First-principles data

Co1 Fe1 Ni2 Pt4 [Pmmm], superlattice with 1/1 periodicity | DFT (LDA) | DOS near E_F (about ±0.4 eV): 1.273 states/eV per atom | DOS spin polarization near E_F: -19.79 % | maximum local spin moment: 2.816 μ_B
Si2 Ta1 Zr1 [Pmn2_1] | DFT-PBE | DOS near E_F (about ±0.4 eV): 0.452 states/eV per atom
Pd1 Ru1 [R-3m], superlattice with 1/1 periodicity | DFT (LDA) | DOS near E_F (about ±0.4 eV): 1.388 states/eV per atom | ħω_p (directional average): 7.300 eV | free-carrier plasma energy in the ab plane: 7.283 eV | Drude plasma energy ħω_p along the c axis: 7.332 eV | mean ρ_0 × λ over crystal directions: 4.881 10⁻¹⁶ Ω m² | bulk resistivity × MFP, basal plane: 5.065 10⁻¹⁶ Ω m²
VSnSe2S2 [P2/m], 2 + 2 superlattice | PBE+D3(BJ) | DOS near E_F (about ±0.4 eV): 0.537 states/eV per atom | DOS spin polarization near E_F: 45.32 % | maximum local spin moment: 0.958 μ_B
Ta2NbCrP4 [Pmm2], 1 + 1 superlattice | DFT-PBEsol | DOS near E_F (about ±0.4 eV): 0.407 states/eV per atom
C2 N2 Nb1 Ta1 W2 [Pmm2], superlattice with 1/1 periodicity | AM05 | DOS near E_F (about ±0.4 eV): 0.140 states/eV per atom
Ge1 In3 Mg3 Si1 [Pm], superlattice with 1/1 periodicity | DFT (LDA) | DOS near E_F (about ±0.4 eV): 0.373 states/eV per atom
Ag1 Cu1 In5 Sn1 [P4mm], superlattice with 1/1 periodicity | revTPSS | DOS near E_F (about ±0.4 eV): 0.390 states/eV per atom
C2 Cr1 Fe1 [P-6m2] | DFT-r2SCAN | DOS near E_F (about ±0.4 eV): 0.467 states/eV per atom | DOS spin polarization near E_F: -22.52 % | maximum local spin moment: 2.288 μ_B
Mg2CdAsP [Pmm2], 3 + 3 superlattice | DFT-PBEsol (remark: doubtful: differences from other cells or methods may come from unequal k-meshes, smearings or other settings) | DOS near E_F (about ±0.4 eV): 0.134 states/eV per atom
Cr1 Mo1 N4 W2 [P-3m1], superlattice with 1/1 periodicity | DFT-r2SCAN (remark: doubtful) | DOS near E_F (about ±0.4 eV): 0.452 states/eV per atom
S2 Sn1 Ta1 [P6_3/mmc] | rSCAN | DOS near E_F (about ±0.4 eV): 0.274 states/eV per atom
Co1 Pd1 [P-3m1], superlattice with 3/3 periodicity | DFT-PBE | DOS near E_F (about ±0.4 eV): 1.277 states/eV per atom | DOS spin polarization near E_F: -53.12 % | maximum local spin moment: 1.861 μ_B | ħω_p (directional average): 5.763 eV | free-carrier plasma energy in the ab plane: 6.210 eV | Drude plasma energy ħω_p along the c axis: 4.744 eV [experiment: Co0.5Pd0.5 (alloy, Fm-3m): ordered moment 1.97 μB (for Co, magnetic diffuse neutron scattering)]
PdAuBi8 [C222] | DFT-PBE | DOS near E_F (about ±0.4 eV): 0.548 states/eV per atom
Mo1 P2 Sb2 W1 [Cm] | DFT-PBEsol | DOS near E_F (about ±0.4 eV): 0.442 states/eV per atom
C3 Hf1 Nb1 Ta1 [P3m1] | DFT-PBEsol | DOS near E_F (about ±0.4 eV): 0.282 states/eV per atom
TiVSiGe [Pmmm], 2 + 2 superlattice | WC | DOS near E_F (about ±0.4 eV): 0.655 states/eV per atom
InB2P2As [I-4m2] | DFT-PBE | DOS near E_F (about ±0.4 eV): 0.062 states/eV per atom
C1 N1 Nb1 Ta1 [P3m1], superlattice with 3/3 periodicity | DFT (LDA) | DOS near E_F (about ±0.4 eV): 0.468 states/eV per atom
CoNiAgCuSn4 [Pm], 2 + 2 superlattice | DFT-PBEsol (remark: doubtful: the k-mesh, or the interpolation on it, may be too coarse) | DOS near E_F (about ±0.4 eV): 0.508 states/eV per atom
Be4CuMg [F-43m] | SCAN | DOS near E_F (about ±0.4 eV): 0.202 states/eV per atom
Ag1 Cu2 Sn1 [Pmm2] | DFT-r2SCAN | DOS near E_F (about ±0.4 eV): 0.255 states/eV per atom
FeB-type hafnium monosilicide | rSCAN | DOS near E_F (about ±0.4 eV): 0.261 states/eV per atom
In3AlN2Sb2 [Pmm2] | revTPSS | DOS near E_F (about ±0.4 eV): 0.321 states/eV per atom
Ta2PSbS2 [Cm] | MS2 (remark: doubtful: the average over energy may be far from the value at the Fermi level itself, and can even change the other way) | DOS near E_F (about ±0.4 eV): 0.349 states/eV per atom
Ag1 Co3 [P6_3/mmc] | DFT-r2SCAN (remark: doubtful) | DOS near E_F (about ±0.4 eV): 0.830 states/eV per atom | DOS spin polarization near E_F: -66.28 %
As2 Nb2 P2 Ta1 V1 [Pmn2_1], superlattice with 2/2 periodicity | PW91 | DOS near E_F (about ±0.4 eV): 0.314 states/eV per atom
Au2 Cs1 Na1 [P4/mmm] | DFT-r2SCAN | DOS near E_F (about ±0.4 eV): 0.073 states/eV per atom
Mn1 Ni1 [P-6m2] | DFT-PBEsol (remark: doubtful) | DOS near E_F (about ±0.4 eV): 1.509 states/eV per atom
Hf1 N2 Sc1 [P4/nmm], superlattice with 2/2 periodicity | DFT (LDA) | DOS near E_F (about ±0.4 eV): 0.215 states/eV per atom
Cr [Im-3m] | revPBE | DOS near E_F (about ±0.4 eV): 0.722 states/eV per atom | ħω_p (directional average): 7.276 eV | mean ρ_0 × λ over crystal directions: 5.813 10⁻¹⁶ Ω m²
ZnCNi3 [Pm-3m] | DFT-PBEsol (remark: doubtful) | DOS near E_F (about ±0.4 eV): 0.638 states/eV per atom